First-principles data

the magnesium cadmium mercury sulfide MgCdHg3S5 (R3m) was studied in PET-OMat-S (machine-learned potential), where its ΔE_f equals -0.48 eV/atom. vacancy-ordered double perovskite rubidium hexabromotitanate(IV) was studied in DFT (LDA) (remark: doubtful: it includes the strain energy of another functional's geometry), where its ΔE_f equals -1.77 eV/atom. In experiments on it, the formation enthalpy is -1517 kJ/mol. Within DFT (PBEsol), the Ti-Cu compound Ti2Cu (I4/mmm) is found to have a ρλ figure of merit for basal-plane transport of 15.05 10⁻¹⁶ Ω m² and an out-of-plane (c-axis) ρλ product of 15.78 10⁻¹⁶ Ω m². Within DFT (PBEsol), Y2Fe2BC (Imma) is found to have a density of electronic states g(E) within roughly 0.4 eV on either side of the Fermi level of 0.950 states/eV per atom, a G_Hill of 59.68 GPa, a VRH Young's modulus of 145.1 GPa, a maximum phonon frequency at Γ (simulation cell) of 604.4 cm⁻¹, an excess enthalpy over a mechanical mixture of P4/nmm YFeB and P4/nmm YFeC of -5.188 meV per atom and a Poisson's ratio (Hill) of 0.215. the Sc-Ti-Fe compound ScTiFe4 (F-43m) was studied in DFT (r2SCAN) (remark: doubtful), where its average volume per atom equals 14.0 Å3/atom. MgScSe2 (P4/mmm) was studied in PET-OMat-S (machine-learned potential), where its ΔE_f equals -1.35 eV/atom. Within PET-OMat-S (machine-learned potential), the Mg-Pd-Tl compound Mg4PdTl (I422) (remark: without LO-TO splitting) is found to have a highest optical phonon frequency at Γ of 243 cm⁻¹. the Sc-Pt-Zn compound ScPt2Zn (I4/mmm) was studied in DFT (r2SCAN), where its density of electronic states g(E) within roughly 0.2 eV on either side of the Fermi level equals 0.273 states/eV per atom, its average v_F equals 7.879 10⁵ m/s, its Drude plasma energy ħω_p averaged over directions equals 5.519 eV, its Drude plasma frequency for light polarized in the basal plane equals 3.645 eV, its c-axis Drude plasma frequency equals 8.050 eV and its directionally averaged resistivity–mean free path product equals 13.56 10⁻¹⁶ Ω m². MgCd6Se6Te (R3m) was studied in DFT (r2SCAN), where its average volume per atom equals 29.4 Å3/atom. Ge3Si (P-4m2) (P = 4 GPa) was studied in M06-SX, where its theoretical bandgap equals 0.95 eV. TiSi3O8 (Pmmm) was studied in DFT (r2SCAN), where its average volume per atom equals 8.5 Å3/atom. K2Na2Cd4BiAs3 (I4mm) was studied in DFT (r2SCAN), where its theoretical bandgap equals 0.17 eV. Within PET-OMAD-S (machine-learned potential), wurtzite boron phosphide (under biaxial strain of -2% in the (0001) plane) is found to have an average volume per atom of 11.2 Å3/atom. In the lab, unstrained BP (F-43m) shows a volume of 11.68 Å³/atom (diffraction). the La-Al-Cd compound La2AlCd (P4/mmm) was studied in HISS, where its bulk modulus equals 50 GPa. Cd4SnS5 (I4/mmm) (at 2 GPa) was studied in PET-OMAD-S (machine-learned potential) (remark: without LO-TO splitting), where its highest optical phonon frequency at Γ equals 275 cm⁻¹. Ti2HfNi (P4/mmm) was studied in hybrid DFT (HSE06), where its bulk modulus equals 133 GPa. Within MACE-MPA-0 (machine-learned potential), the Ca-Rh-Ga compound CaRhGa (P4/nmm) is found to have an elastic stiffness constant C44 of 22.39 GPa, a Poisson's ratio (Hill) of 0.285, a longitudinal sound velocity v_l (polycrystalline) of 3.998 km/s, an isotropic aggregate V_S of 2.192 km/s and a Debye temperature Θ_D from the average sound velocity of 262.5 K. Within hybrid DFT (HSE06), the Mo-Zn compound Mo3Zn (Pm-3n) is found to have a theoretical bandgap of 0.00 eV. ZrPtS2Se2 (P3m1) was studied in rVV10 (remark: without LO-TO splitting), where its highest optical phonon frequency at Γ equals 307 cm⁻¹. Within DFT (PBEsol), BaNiSe3 (P63/mmc) is found to have a density of electronic states g(E) within roughly 0.2 eV on either side of the Fermi level of 0.756 states/eV per atom. Within DFT (PBEsol), the sodium titanium bismuth oxide NaTi2BiO6 (R3) is found to have a theoretical bandgap of 2.72 eV. Experimentally, Bi0.5Na0.5TiO3 (rhombohedral perovskite, R3c) has a band gap of 3.3 eV. TiZrSn2As2 (P4mm) (on the lattice of TiZrSn2Sb2) was studied in DFT (r2SCAN), where its lowest zone-center optical phonon frequency (negative if imaginary) equals -46.42 cm⁻¹. the beryllium mercury zinc telluride Be2HgZnTe4 (P3m1) was studied in DFT (PBEsol), where its bulk modulus equals 51 GPa. RbMgAs (P4/nmm) was studied in DFT (r2SCAN), where its average volume per atom equals 28.7 Å3/atom. PdPt3S4 (Fmmm) was studied in DFT (r2SCAN), where its Pd–neighbour distance averaged over the 4 closest atoms equals 2.333 Å. NiAsTe (P3m1) was studied in rVV10 (remark: without LO-TO splitting), where its highest optical phonon frequency at Γ equals 217 cm⁻¹. Within DFT (r2SCAN), AgCNS (C2/c) (+3% shear strain between [010] and [100]) (remark: doubtful: it relaxed to a cell whose proportions differ from the given one's by over 8%) is found to have a strain energy of 0.764 meV per atom and a tangential stress of 0.450 GPa. LiYS2 (I41/amd) was studied in DFT (PBEsol), where its maximum phonon frequency at Γ (simulation cell) equals 292.6 cm⁻¹. LaScIn2N4 (Cmmm) was studied in WC, where its density of electronic states g(E) within roughly 0.2 eV on either side of the Fermi level equals 0.086 states/eV per atom. Within DFT (PBEsol), Ag2Ni3Zn (P4/mmm) is found to have a theoretical bandgap of 0.00 eV. GaAl4BAs6 (Cm) (on the lattice of GaAl4BP6) was studied in rMS-RPBEl, where its theoretical bandgap equals 0.89 eV. Within DFT (PBEsol), the mercury zinc telluride HgZn4Te5 (Imm2) is found to have a bulk modulus of 48 GPa.